Crystal; Space group; Case; Method; Remark; Result; measured
RuRh3; P-6m2; -; SevenNet-0 (machine-learned potential); -; min. optical phonon freq. at Γ (imag. as negative) 65.64 1/cm; -
Pb5SnS5Te; P3m1; (11-20) biaxial strain, ε = -3%; r²SCAN+rVV10; without LO-TO splitting; top zone-centre optical mode 248 1/cm; -
LiPbF3; R3m; -; r2SCAN meta-GGA; -; "density 7.485 g/cm3; average distance from each atom to its closest neighbor 2.017 Å; a 5.505 Å; unit cell dimension c 6.876 Å; mean distance between the lead site and the 3 closest atoms 2.428 Å"; -
BaSiF; R-3m; -; r2SCAN meta-GGA; -; heat of formation -2.2 eV atom⁻¹; -
Sc2TaNbGe2; P-4m2; -; r2SCAN meta-GGA; -; out-of-plane (c-axis) ρλ product 11.66 10⁻¹⁶ Ω m²; -
In3AlAs2Sb2; Cmm2; -; CAM-B3LYP; -; theoretical band gap 2.8 eV; -
ZrRhP; F-43m; -; DFT-LDA; -; cell volume per atom 17 Å^3/atom; -
Pb3Ge7; R3m; -; HSE06 hybrid DFT; -; mean density of states in a window of roughly ±0.2 eV centred on E_F 0.235 states/eV per atom; -
Y3FeZn2; P4/mmm; -; HSE06 hybrid DFT; doubtful: the cell isn't fully relaxed; theoretical band gap 0.0 eV; -
LiBaGaSb2; I-4m2; at the lattice parameters of LiBaInSb2; LAK; -; theoretical band gap 0.0 eV; -
In3Au4Zn; P4/mmm; -; GAM; -; heat of formation -0.1 eV atom⁻¹; -
CaAgGa2Si; Imm2; -; AM05; -; mean density of states in a window of roughly ±0.2 eV centred on E_F 0.207 states/eV per atom; -
ZrPt2S3Se3; P3m1; -; r²SCAN+D3(BJ); -; heat of formation -0.8 eV atom⁻¹; -
SnSi3; Cm; +3% biaxial strain in the (001) plane; GFN1-xTB (tight binding); -; min. optical phonon freq. at Γ (imag. as negative) 45.47 1/cm; -
CaNi2PtAl2; Cmmm; -; GAM; -; K_0 111 GPa; -
Mn2W; C2/m; -; GGA-PBEsol; -; K_0 255 GPa; -
ScCu4Zn; F-43m; -; HISS; -; theoretical band gap 0.0 eV; -
ScAlO3; P2_1/m; -; DFT-LDA; -; cell volume per atom 12 Å^3/atom; ScAlO3 (Pnma): volume 9.30 Å³/atom (293 K, diffraction)
GeSiC2; P-6m2; at 3 GPa; r²SCAN+rVV10; -; cell volume per atom 14 Å^3/atom; -
GaAl2As3; I-4m2; (110) biaxial strain, ε = -2.4%; r2SCAN meta-GGA; -; "a 4.012 Å; unit cell dimension c 16.59 Å; density 4.339 g/cm3; average distance from each atom to its closest neighbor 2.434 Å; shortest Ga–neighbor distance in the first coordination shell 2.439 Å; longest Ga bond length in the first coordination shell 2.439 Å"; -
In7P5Sb2; R3m; -; PET-OMat-S (machine-learned potential); -; "C44 19.74 GPa; ν_H 0.292; hardness (Vickers, empirical estimate) 3.552 GPa; isotropic aggregate V_P 4.041 km/s; shear sound speed (polycrystalline) 2.192 km/s; θ_D from elastic constants 236.7 K"; -
ZnIn2ZrN4; I-4; at the lattice parameters of ZnSc2ZrN4; r²SCAN+D3(BJ); -; theoretical lowest direct band-gap energy E_dir 2.190 eV; -
α-Al4SiC4; -; (0001) biaxial strain, ε = -1.5%; HSE06 hybrid DFT; -; "theoretical lowest direct band-gap energy E_dir 2.677 eV; strain-induced change in total energy 8.048 meV/atom; average in-plane stress (tensile positive) -7.940 GPa"; unstrained Al4SiC4 (hexagonal wurtzite-type Al4SiC4, P63mc): smallest direct gap 3.2 eV (phase modulated spectroscopic ellipsometry)
CaSn4S5; Immm; -; PET-MAD-S 1.6 (machine-learned potential); -; heat of formation -0.8 eV atom⁻¹; -
ZrVNbN3; P3m1; -; HSE12s; -; cell volume per atom 10 Å^3/atom; -
LaLuCu2O2Se2; P4mm; (100) biaxial strain, ε = -1%; r2SCAN meta-GGA; -; cell volume per atom 17 Å^3/atom; -
Hg3Cd5S5Se3; P3m1; -; GGA-PBEsol; -; K_0 57 GPa; -
Ba2RhTaO6; Fm-3m; -; r2SCAN meta-GGA; -; theoretical lowest direct band-gap energy E_dir 1.491 eV; -
GeSnS3Se; Pm; -; MS0; doubtful: it includes the strain energy of another functional's geometry; heat of formation -0.3 eV atom⁻¹; -
AgLaSn; P4/nmm; -; HISS+SOC; -; mean density of states in a window of roughly ±0.2 eV centred on E_F 0.224 states/eV per atom; -
LuH2Br; R-3m; -; r²SCAN+D3(BJ); -; m_e* 0.61 m0; -
Ba2CuO2F; R-3m; (0001) biaxial strain, ε = -1%; GGA-PBEsol; -; cell volume per atom 21 Å^3/atom; -